According to revPBE+D3, Ca1 Ga2 O4 (Pna21) (remark: of the electrons alone, at long wavelengths) has an optical index n of 1.88 and an optical anisotropy Δn of 0.0488. As measured, Ca1 Ga2 O4 (phase not stated) has a refractive index of 1.778 (at 589 nm, greatest principal value).
At the optB88-vdW level, Cl3 Ga1 (C2/m) shows a ΔHf of -1.27 eV/atom. Measurements on it find a formation enthalpy of -525 kJ/mol (298 K, thermochemical tables).
At the r2SCAN+D4 level, defect chalcopyrite ZnGa2S4 shows a ΔHf of -0.90 eV/atom.
At the r2SCANh level, diamond-cubic Ge (Fd-3m) shows a TO phonon wavenumber at the Brillouin zone centre of 303 1/cm and a LO(Γ) frequency of 303 1/cm. Measurements on it find a zone-centre TO phonon of 300 cm⁻¹ (diamond, degenerate with LO) and a zone-centre LO phonon of 37 meV, or 298 cm⁻¹ (300 K).
At the r2SCAN0 level, Ca3Ga3TaSi2O14 (P321) shows a ΔHf of -2.96 eV/atom.
At the PBE0 level, Bi2Hg3S2Cl8 (C2/m) (on the r2SCAN+rVV10 structure) shows a calculated electronic band gap of 4.74 eV. Experiment gives Bi2Hg3S2Cl8 (C2/m) a band gap of 3.26 eV (optical measurement).
According to GGA-PBEsol, Ba1 F4 Mn1 (Cmc21) has a volume of 15.6 A^3/atom. In the lab, it shows a volume of 15.93 Å³/atom (245 K, diffraction).
According to GGA-PBEsol, half-Heusler TiCoSb has a cell parameter a of 5.818 Å. As measured, TiCoSb (F-43m) has a = 5.883 Å (C1b half-Heusler, X-ray powder diffraction).